| Crystal | Symmetry | System | Functional | Remark | Result | measured |
|---|---|---|---|---|---|---|
| ordered Ga₀.₅In₀.₅N | No. 166 | - | PET-MAD-S 1.6 (machine-learned potential) | - | VRH shear modulus G 108.3 GPa; Young's modulus (Voigt–Reuss–Hill average) 277.7 GPa; elastic modulus C11 382.2 GPa; elastic modulus C12 155.2 GPa; elastic modulus C13 99.45 GPa; elastic modulus C33 438.9 GPa | - |
| Li₂SiN₂ | No. 139 | - | HSE | - | theoretical minimum direct energy gap 2.780 eV | - |
| TiNbCN | Pmm2 | - | r²SCAN | - | crystal density 6.431 g/cm^3; mean nearest-neighbor separation 2.205 Å; lattice parameter a 2.786 Å; unit-cell parameter b 2.989 Å; lattice parameter c 5.172 Å; ⟨d_NN⟩ (Ti site, 6-fold coordination) 2.213 Å | - |
| cuprite (cuprous oxide) | - | - | r²SCAN | - | hole effective mass (harmonic mean over directions) 0.438 m_0 | hole mass 0.58 m_e (cuprite) |
| TaW₂Mo | No. 47 | - | GGA-PBE | - | E_f -0.11 eV per atom | - |
| ordered Hf₀.₇₅Zr₀.₂₅N | No. 187 | - | PBE+SOC | doubtful: it includes the strain energy of another functional's geometry | E_f -1.71 eV per atom | - |
| Ca₄S₃O | No. 221 | - | r²SCAN | - | hole effective mass (harmonic mean over directions) 0.792 m_0 | - |
| ordered Cs₁.₅Rb₀.₅PdC₂ | No. 8 | - | GGA-PBEsol | - | average distance d_avg from Rb to the 12 nearest atoms 3.571 Å; average distance d_avg from Cs to the 12 nearest atoms 3.608 Å | - |
| CaLa | P4/mmm | - | PET-OMAD-S (machine-learned potential) | - | Debye temperature from elastic constants 125.0 K | - |
| Ta₂NbRu₃ | No. 123 | - | r²SCAN | - | ρλ along the c-axis 11.23 10⁻¹⁶ Ω m² | - |
| AlB₂N₂P | No. 119 | ε_[100] = -1.2%, uniaxial | GGA-PBEsol | - | lattice parameter c 12.72 Å; crystal density 3.226 g/cm^3; mean nearest-neighbor separation 1.758 Å; minimum distance from B to its nearest neighbors 1.692 Å; distance from B to its farthest first-shell neighbor 1.908 Å; mean transverse strain ε_trans 0.194 % | - |
| LaAgSb2 | P4/nmm | at 8 GPa | GGA-PBEsol | - | theoretical bandgap energy 0.00 eV | LaAgSb2 (P4/nmm) at ambient pressure: band gap 0 eV (a metal, no gap) |